Simulation summary

- ZnGaPS (Pmm2): r2SCAN+rVV10 density 4.14 g/cm³, energy above competing phases 87 meV/atom, cohesive energy 3.49 eV/atom
- MnCo<sub>7</sub> (Im-3m, cubic): r2SCAN spin polarisation of the current, negative for the minority spin 43 %, lowest plasma frequency of any direction 7.48 eV, highest plasma frequency of any direction 7.48 eV, resistivity times mean free path 6.1 10⁻¹⁶ Ω m², resistivity times mean free path, along the best axis 6.1 10⁻¹⁶ Ω m², resistivity times mean free path, along the worst axis 6.1 10⁻¹⁶ Ω m²
- In<sub>3</sub>TeSe<sub>3</sub> (R-3, rhombohedral): r2SCAN+rVV10 bulk modulus 32 GPa
- CrZn<sub>16</sub>Sn<sub>15</sub>Sb<sub>16</sub>As<sub>16</sub> (P1, triclinic): r2SCAN+rVV10 bulk modulus 57 GPa
- KY<sub>2</sub>CuS<sub>4</sub> (Cmcm, orthorhombic): r2SCAN+rVV10, without spin-orbit coupling, over all directions mean electron mass 0.68 m_e
- Ta<sub>8</sub>Ir (R-3, rhombohedral): r2SCAN net moment 0.0 μB/atom
- CeRuSn (C2/m): r2SCAN+rVV10 density 8.85 g/cm³, energy above competing phases -142 meV/atom, cohesive energy 5.53 eV/atom, states at Fermi level 0.60 per eV per atom
- PbZrO<sub>4</sub> (I4<sub>1</sub>/a, tetragonal): HSE06 with spin-orbit coupling where it matters, at 300 K density-of-states mass of the electrons in HSE06 0.44 mₑ
- Zn<sub>2</sub>SnGeAs<sub>4</sub> (I-4, tetragonal), antimony replacing germanium: a hydrogen-like model (on r2SCAN's band mass) (remark: a hydrogen-like estimate) defect's donor level by HSE06, below the conduction-band bottom 0.00 eV, defect's deepest level by HSE06, from the nearer band edge 0.00 eV
- Ho<sub>5</sub>Co<sub>2</sub>Bi (I4/mcm, tetragonal): r2SCAN+rVV10 volume 24 Å³/atom
- K<sub>2</sub>ReF<sub>8</sub> (Pnma, orthorhombic): r2SCAN+rVV10 bulk modulus 33 GPa
- HfCuGe (Pnma), (210) surface: r2SCAN (remark: on (210), with the saddle 0.59 eV below the gas) barrier to splitting gaseous H2O in r2SCAN 0.00 eV
- La<sub>2</sub>Cu<sub>5</sub>Ga<sub>3</sub> (Ibam, orthorhombic), (1 3 0) slab: r2SCAN surface energy 1.2 J/m2
- Y<sub>5</sub>W<sub>2</sub>O<sub>12</sub> (C2/m, monoclinic): r2SCAN+U+rVV10 bulk modulus 177 GPa
- Cu<sub>8</sub>Ga<sub>7</sub>AlO<sub>16</sub> (C2/m, monoclinic): r2SCANh volume 11 Å³/atom
- Ta5Ni (C2/m), (201) surface, no spin: r2SCAN work function 4.0 eV
- IrO3 (R-3c), interstitial C: r2SCAN (remark: with the framework broken) binding energy of one added C atom 2.97 eV
- palmierite-type Sr<sub>3</sub>V<sub>2</sub>O<sub>8</sub>: G0W0 with spin-orbit coupling calculated band gap 6.2 eV; vs observed: band gap = 3.45 eV (powder, 295 K, UV-visible diffuse reflectance)
- BaYF5 (C2/c): DD-r2SCANH with spin-orbit coupling calculated band gap 12.5 eV
- Cd<sub>2</sub>Ti<sub>3</sub>O<sub>8</sub> (P6<sub>3</sub>mc, hexagonal), (10-10) slab: r2SCAN surface energy 1.0 J/m2
- Mn3Al2B2 (Cmmm), (061) surface: r2SCAN surface energy 1.7 J/m2
- PtPbSb (P2/m, monoclinic), (1 1 0) slab: RPA, on RPBE's structures adsorption energy of OH in the RPA 0.04 eV, adsorption energy of O in the RPA 0.75 eV, adsorption energy of O less that of OH in the RPA 0.71 eV
- AuSbN<sub>2</sub> (I-42d, tetragonal), (1 1 1) slab: r2SCAN surface energy 0.1 J/m2
- chalcopyrite BeSnP<sub>2</sub>: the study of doping limits (r2SCAN, against HSE06's band edges) n-type doping limit below the conduction-band bottom -0.016 eV, p-type doping limit above the valence-band top -0.08 eV
- Ag<sub>3</sub>NSeO<sub>3</sub> (R3c, rhombohedral): r2SCAN+rVV10 density 6.64 g/cm³, energy above competing phases 331 meV/atom, cohesive energy 3.31 eV/atom
- RhZn (Pm-3m, cubic): r2SCAN density 10.50 g/cm³, energy above competing phases -40 meV/atom, cohesive energy 3.89 eV/atom, states at Fermi level 0.47 per eV per atom
- Rb<sub>3</sub>FeCl<sub>5</sub> (I422, tetragonal): r2SCAN+U+rVV10 energy of formation -1.9 eV/atom
- 211 MAX phase Ti<sub>2</sub>AlC: r2SCAN density 4.03 g/cm³, cohesive energy 5.94 eV/atom, states at Fermi level 0.312 per eV per atom; vs observed: density = 4.1 g/cm³ (211 MAX phase)
- K<sub>2</sub>UTeO<sub>7</sub> (P2<sub>1</sub>/c, monoclinic): G0W0 with the Bethe-Salpeter equation (from r2SCAN) calculated optical gap by G0W0 and the Bethe-Salpeter equation 3.40 eV, energy of the lowest direct exciton by G0W0 and the Bethe-Salpeter equation 3.48 eV, calculated binding energy of the exciton that the optical gap counts 1.87 eV
- BiCu<sub>8</sub>Ga<sub>7</sub>O<sub>16</sub> (P1, triclinic): r2SCAN volume 12 Å³/atom
- Cu<sub>16</sub>Fe<sub>8</sub>GeSi<sub>7</sub>Se<sub>32</sub> (C2, monoclinic): r2SCAN bulk modulus 71 GPa
- La<sub>4</sub>Te<sub>2</sub>Br<sub>3</sub> (P-3m1, trigonal): optB86b-vdW volume 33 Å³/atom